Computed values

r²SCAN predicts that tetragonal Cu3Ni (I4/mmm) (in the Cu3Al lattice) has a density of states within about 0.2 eV of the Fermi level of 0.504 states/eV per atom, a mean Fermi velocity of 5.136 10⁵ m/s, a largest spin moment on one atom of 0.000 μB, a Drude plasma energy (mean over directions) of 5.888 eV, a Drude plasma energy (in the basal plane) of 5.786 eV and a Drude plasma energy (along c) of 6.087 eV.
r²SCAN gives B2 MnPd (+2% isotropic strain within the (110) plane) (remark: not the ground state) a density of states within about 0.2 eV of the Fermi level of 0.496 states/eV per atom, a spin polarisation near the Fermi level of -42.94 %, a largest spin moment on one atom of 4.258 μB and a mean in-plane stress, positive in tension of 3.264 GPa. Experiment gives unstrained MnPd (P4/mmm) an ordered moment of 4.4 μB (for Mn, neutron diffraction).
HSE06 gives Nb5W (C2/m) a density of states within about 0.2 eV of the Fermi level of 1.036 states/eV per atom.
PBEsol gives tetragonal Al2NP (P-4m2) (uniaxially strained by -0.8% along [100]) (remark: doubtful: the average over energy may be far from the value at the Fermi level itself, and can even change the other way) a density of states within about 0.2 eV of the Fermi level of 0.138 states/eV per atom.
PBEsol gives orthorhombic TiW2C2 (Immm) (in the TiNb2C2 lattice) a density of states within about 0.2 eV of the Fermi level of 0.468 states/eV per atom.
r²SCAN gives Ta4WV (P4/mmm) a density of states within about 0.2 eV of the Fermi level of 1.171 states/eV per atom.
SG4 predicts that tetragonal BaAl4Ge2Si (P4/mmm) has a density of states within about 0.2 eV of the Fermi level of 0.382 states/eV per atom.
mBEEF gives HfIr3 (Pm-3m) a density of states within about 0.2 eV of the Fermi level of 0.635 states/eV per atom and a mean Fermi velocity of 5.278 10⁵ m/s.
LDA gives HfPd3 (Pm-3m) a density of states within about 0.2 eV of the Fermi level of 0.274 states/eV per atom and a mean Fermi velocity of 2.868 10⁵ m/s.
WC gives cubic NbAl7 (Fm-3m) a density of states within about 0.2 eV of the Fermi level of 0.584 states/eV per atom.
r²SCAN gives W2AuPd3 (Pmm2) (+0.8% uniaxial strain along [001]) a density of states within about 0.2 eV of the Fermi level of 0.510 states/eV per atom, an energy relative to the unstrained cell of 0.942 meV/atom and a uniaxial stress, positive in tension of 2.421 GPa.
r2SCAN+rVV10 gives rhombohedral In4NAs2P (R3m) a density of states within about 0.2 eV of the Fermi level of 0.084 states/eV per atom.
HSEsol predicts that tetragonal Mg6CuGa (I4/mmm) has a density of states within about 0.2 eV of the Fermi level of 0.306 states/eV per atom.
PBEsol gives InTiPt6 (P4/mmm) a density of states within about 0.2 eV of the Fermi level of 0.530 states/eV per atom, a shear modulus (Hill average) of 94.54 GPa, a Young's modulus (Hill average) of 251.1 GPa, an elastic constant C11 of 344.8 GPa, an elastic constant C12 of 196.4 GPa and an elastic constant C13 of 193.3 GPa.
r2SCAN+D3(BJ)-ATM predicts that Ti3Al (I4/mmm) has a density of states within about 0.2 eV of the Fermi level of 0.943 states/eV per atom and a mean Fermi velocity of 2.288 10⁵ m/s.
HISS gives cubic TaHfWMo (F-43m) a density of states within about 0.2 eV of the Fermi level of 0.962 states/eV per atom and a mean Fermi velocity of 6.310 10⁵ m/s.
PBEsol gives PdSi (Pm-3m) a density of states within about 0.2 eV of the Fermi level of 0.343 states/eV per atom and a mean Fermi velocity of 9.182 10⁵ m/s.
HSEsol predicts that rhombohedral Al4Sb3As (R-3m) has a density of states within about 0.2 eV of the Fermi level of 0.352 states/eV per atom.
HSE06 predicts that PdIn (P213) has a density of states within about 0.2 eV of the Fermi level of 0.245 states/eV per atom.
HSE06 gives Z-phase TaCrN (P4/nmm) (-1.5% biaxial strain in the (001) plane) a density of states within about 0.2 eV of the Fermi level of 0.258 states/eV per atom, an energy relative to the unstrained cell of 13.89 meV/atom and a mean in-plane stress, positive in tension of -14.01 GPa.
r2SCAN+SOC predicts that L10 CoPt (uniaxially strained by -1.2% along [110]) has a density of states within about 0.2 eV of the Fermi level of 0.784 states/eV per atom, a largest spin moment on one atom of 2.142 μB and a largest orbital moment on one atom, in size of 0.072 μB. Measurements on CoPt (P4/mmm) find an ordered moment of 1.7 μB (for Co, on a powder).
HSE06 gives tetragonal WRu4Al3 (I4/mmm) (uniaxially strained by -2.25% along [100]) a density of states within about 0.2 eV of the Fermi level of 0.201 states/eV per atom and a uniaxial stress, positive in tension of -8.832 GPa.
WC gives tetragonal Y3Mg2Al (P4/mmm) a density of states within about 0.2 eV of the Fermi level of 0.978 states/eV per atom.
LDA predicts that monoclinic HfTeSe (C2/m) (+1.5% isotropic strain within the (100) plane) has a density of states within about 0.2 eV of the Fermi level of 0.099 states/eV per atom.
r2SCAN+SOC gives rhombohedral PdPtF6 (R-3) (uniaxially strained by +0.5% along [0001]) a density of states within about 0.2 eV of the Fermi level of 1.094 states/eV per atom.
LDA gives AlB2-type chromium diboride a density of states within about 0.2 eV of the Fermi level of 0.859 states/eV per atom, a mean Fermi velocity of 2.626 10⁵ m/s, a spin polarisation near the Fermi level of 48.93 % and a largest spin moment on one atom of 0.759 μB. Experimentally, CrB2 (P6/mmm) has an ordered moment of 0.5 μB (for Cr, in a cycloidal order, by neutron scattering, on a very thin sample).
r2SCAN+SOC gives trigonal Zr2Nb4C3 (P-3m1) a density of states within about 0.2 eV of the Fermi level of 0.766 states/eV per atom.
HSE12s+SOC gives rhombohedral iron diboride (R-3m) a density of states within about 0.2 eV of the Fermi level of 0.361 states/eV per atom.
MS-PBEl gives tetragonal Zr2PtAu (P4/mmm) (remark: doubtful: it relaxed to a cell whose proportions differ from the given one's by over 8%) a density of states within about 0.2 eV of the Fermi level of 1.075 states/eV per atom and a mean Fermi velocity of 4.851 10⁵ m/s.
r2SCAN-L predicts that Pb2GeSn (P3m1) has a density of states within about 0.2 eV of the Fermi level of 0.180 states/eV per atom.
LDA predicts that W2B3 (Imm2) has a density of states within about 0.2 eV of the Fermi level of 0.267 states/eV per atom.
GAM gives cubic nickel disilicide (Fm-3m) a density of states within about 0.2 eV of the Fermi level of 0.287 states/eV per atom and a mean Fermi velocity of 6.582 10⁵ m/s.